Calculated properties

## Li4Fe4P2SbAs in #107
PET-OMat-S (machine-learned potential) results
cell volume per atom: 14.7 A^3/atom

## Sn2SiGeO8 in #71
r2SCAN+rVV10 results
cell volume per atom: 10.2 A^3/atom

## Zn3STe2 in #8
Stillinger-Weber (force field) results
cell volume per atom: 25.5 A^3/atom

## rock salt YN in #225
WC results
cell volume per atom: 14.4 A^3/atom
experiment: volume 14.65 Å³/atom (diffraction)